Simulation summary

2H-SiC, ε_[1-100] = +1.2%, uniaxial / GFN1-xTB (tight binding) / calculated band gap 2.70 eV; vs experimental value: unstrained SiC (2H, P63mc): band gap 3.2 eV
rhombohedral La2O3 in R-3c, rhombohedral / PET-OMAD-S (machine-learned potential) / V/N 18.0 A^3/atom; vs experimental value: La2O3 (Ia-3): volume 18.62 Å³/atom (diffraction)
tetragonal Y3Sc5N8 in P4mm, tetragonal / PET-MAD-S 1.6 (machine-learned potential) / bulk modulus K 163 GPa
orthorhombic GaMoHf in Imma, orthorhombic / r2SCAN meta-GGA / calculated band gap 0.00 eV
orthorhombic In4Au in Ccce, orthorhombic / PET-OMat-S (machine-learned potential) / Debye temperature Θ_D from the average sound velocity 99.36 K
orthorhombic PdKCsCl4 in Pmmm, orthorhombic / DFT (PBEsol) / wavenumber of the lowest-lying optical phonon at the Brillouin zone centre (negative if imaginary) 56.78 cm-1 / one-third of the trace of the high-frequency dielectric tensor 2.765 / directionally averaged long-wavelength refractive index 1.663
Pb2Sn2HgS5 in Cm / r2SCAN+rVV10 / V/N 25.2 A^3/atom
HfPt2S6 in C2/m / SCAN+rVV10 / V/N 20.3 A^3/atom
zinc-blende GaSb in F-43m, -1.2% biaxial strain in the (111) plane / r2SCAN+rVV10 / strain-induced change in total energy 3.092 meV/atom / average in-plane stress (tensile positive) -1.532 GPa
cubic Cu2Se in Pn-3m, cubic / r2SCAN meta-GGA / V/N 23.1 A^3/atom; vs experimental value: Cu2Se (F-43m): volume 16.60 Å³/atom (diffraction)
CaCdZn3Se5 in Imm2 / optPBE-vdW / effective mass of electrons 0.12 mₑ
Ba2In2O5 in P4/mmm / DFT-LDA (remark: without LO-TO splitting) / maximum zone-center phonon frequency (no LO-TO splitting) 730 cm-1
tetragonal NaK2AsBr2Cl4 in I4/mmm, tetragonal / MS-B86bl / V/N 31.7 A^3/atom
trigonal NbTa5S6 in P-31m, trigonal / HSE06 hybrid DFT / average DOS within approximately ±0.4 eV of the Fermi level 0.465 states/eV per atom / highest zone-center phonon frequency of the computed cell 388.9 cm-1 / enthalpy of mixing ΔH_mix from the P63/mmc end members NbS and TaS -2.401 meV/atom
tetragonal InAgGeTe4 in I-4, tetragonal / DFT (PBEsol) / bulk modulus K 26 GPa
InNbO4 in P2/c, +4.5% shear strain between [100] and [010] / HSE06 hybrid DFT / calculated minimum direct band gap 5.093 eV / strain-induced change in total energy 4.361 meV/atom / shearing stress (τ) 2.614 GPa